DFT results

| crystal | symmetry | system | functional | result | experimental value |
|---|---|---|---|---|---|
| PtZnOSe | #160 | - | PBEsol | density 9.975 g/cm³; mean distance to the nearest neighbour 2.059 Å; lattice constant a 3.086 Å; lattice constant c 21.52 Å; mean distance from the Zn site to its 6 nearest neighbours 2.327 Å | - |
| ScOs2 | P63/mmc | +1% uniaxial strain along [1-100] | r²SCAN | density 14.20 g/cm³; mean distance to the nearest neighbour 2.687 Å; shortest distance from Os to its first shell of neighbours 2.478 Å; longest distance from Os to its first shell of neighbours 3.078 Å; mean transverse strain -0.385 % | - |
| BaMgPCl | #129 | - | PBEsol | density 3.502 g/cm³; mean distance to the nearest neighbour 2.659 Å; lattice constant a 4.986 Å; lattice constant c 8.701 Å; mean distance from the P site to its 4 nearest neighbours 2.634 Å | - |
| SrTiO3 | P4mm | - | LDA | density 5.291 g/cm³; mean distance to the nearest neighbour 2.085 Å; lattice constant a 3.862 Å; lattice constant c 3.862 Å; mean distance from the Sr site to its 8 nearest neighbours 2.727 Å | SrTiO3 (Pm-3m): density = 5.13 g/cm³ (synthetic) |
| Ga2AsBi | P-4m2 | - | PBE | density 6.170 g/cm³; mean distance to the nearest neighbour 2.603 Å; lattice constant a 4.307 Å; lattice constant c 6.142 Å; mean distance from the Bi site to its 4 nearest neighbours 2.737 Å | - |
| Ga4Al3As6P | #119 | - | PBEsol | density 4.446 g/cm³; mean distance to the nearest neighbour 2.438 Å; lattice constant a 3.991 Å; lattice constant c 39.42 Å; mean distance from the P site to its 4 nearest neighbours 2.395 Å | - |
| lead hafnium tin oxide Pb2HfSnO6 | #25 | - | r²SCAN | density 9.587 g/cm³; mean distance to the nearest neighbour 2.108 Å; lattice constant a 4.116 Å; lattice constant b 5.791 Å; lattice constant c 5.869 Å; mean distance from the Hf site to its 6 nearest neighbours 2.071 Å | - |
| MgGa2N2 | R-3m | - | PBE | density 5.312 g/cm³; mean distance to the nearest neighbour 2.082 Å; lattice constant a 3.114 Å; lattice constant c 21.42 Å; mean distance from the Ga site to its 3 nearest neighbours 2.037 Å | - |
| lithium aluminum indium iodide Li2AlInI6 | #225 | - | PBE | density 3.555 g/cm³; mean distance to the nearest neighbour 3.111 Å; lattice constant a 11.97 Å; mean distance from the Al site to its 6 nearest neighbours 2.775 Å | - |
| lanthanum platinum silicide LaPt2Si2 | #129 | - | PBE | density 10.52 g/cm³; mean distance to the nearest neighbour 2.631 Å; lattice constant a 4.322 Å; lattice constant c 9.895 Å; mean distance from the La site to its 16 nearest neighbours 3.292 Å | a = 4.282, c = 9.827 Å (CaBe2Ge2-type tetragonal, powder X-ray diffraction) |
| L12 NiPt3 | #221 | - | PBEsol | density 19.13 g/cm³; mean distance to the nearest neighbour 2.704 Å; lattice constant a 3.824 Å; mean distance from the Ni site to its 12 nearest neighbours 2.704 Å | - |
| B2 PtZr | - | - | PBE | density 12.63 g/cm³; mean distance to the nearest neighbour 2.902 Å; lattice constant a 3.351 Å; mean distance from the Pt site to its 8 nearest neighbours 2.902 Å | a = 3.31 Å |
| Ga3B3N5As | #156 | - | r2SCAN+rVV10 | density 5.307 g/cm³; mean distance to the nearest neighbour 1.720 Å; lattice constant a 2.805 Å; lattice constant c 17.75 Å; mean distance from the As site to its first shell of neighbours 2.444 Å | - |
| niobium tungsten carbide NbWC2 | #187 | - | PBEsol | density 10.11 g/cm³; mean distance to the nearest neighbour 2.098 Å; lattice constant a 3.634 Å; lattice constant c 4.322 Å; mean distance from the Nb site to its 4 nearest neighbours 2.114 Å | - |
| Pb4C3Ge | #8 | - | PBE | density 9.194 g/cm³; mean distance to the nearest neighbour 2.108 Å; lattice constant a 12.42 Å; lattice constant b 2.945 Å; lattice constant c 9.476 Å; β of the conventional cell 102.4 ° | - |
| indium scandium aluminum nitride InSc3AlN5 | #160 | - | PBE | density 5.127 g/cm³; mean distance to the nearest neighbour 2.220 Å; lattice constant a 3.178 Å; lattice constant c 38.51 Å; mean distance from the In site to its 6 nearest neighbours 2.311 Å | - |